Simulation summary

| compound | space group | case | theory | remark | calculated band gap [eV] | measured |
|---|---|---|---|---|---|---|
| cubic perovskite lead titanium oxide | - | relaxed from Pm-3m | HSE06 | - | 2.7 | - |
| WMoAl10 | P312 | at 16 GPa | PW91 | - | 0.0 | - |
| ScAlN2 | P4/mmm | - | HSE03 | - | 1.6 | - |
| rhombohedral Al3 Ga1 O6 | #148 | ε_biax = -1% in the (0001) plane | HSE06@PBE | - | 6.9 | Al3 Ga1 O6 (alloy, R-3c): band gap = 7.88 eV (film, XPS energy-loss onset) |
| trigonal silver aluminum disulfide | #156 | uniaxial strain ε = -1% along [1-100] | PBE0@PBE | - | 3.5 | unstrained AgAlS2 (chalcopyrite, I-42d): band gap = 3.13 eV |
| dinickel orthosilicate spinel | - | NM calculation | PBE | - | 0.0 | - |
| SnHgSTe | Pmn21 | - | LDA | - | 0.0 | - |
| Pb2SeTe | R-3m | +1% biaxial strain in the (0001) plane, other dimensions held | PBEsol0 | - | 1.6 | unstrained PbSe0.5Te0.5 (alloy, Fm-3m): band gap = 0.3 eV (300 K, optical gap) |
| orthorhombic Br1 Cl5 Na6 | #65 | ε_biax = -1% in the (010) plane | PBE0@PBE | - | 6.9 | - |
| Ca2V2O5 | Pbam | +1.2% uniaxial strain along [100] | PBE | not the ground state | 0.0 | - |
| rhombohedral indium sulphide | #166 | - | HSE06@PBE | - | 1.2 | In2S3 (beta, tetragonal, I41/amd): band gap = 2.0 eV (single crystal, optical absorption) |
| Li2PtCd | F-43m | on the lattice of Li2PtGa | PBE | - | 0.0 | - |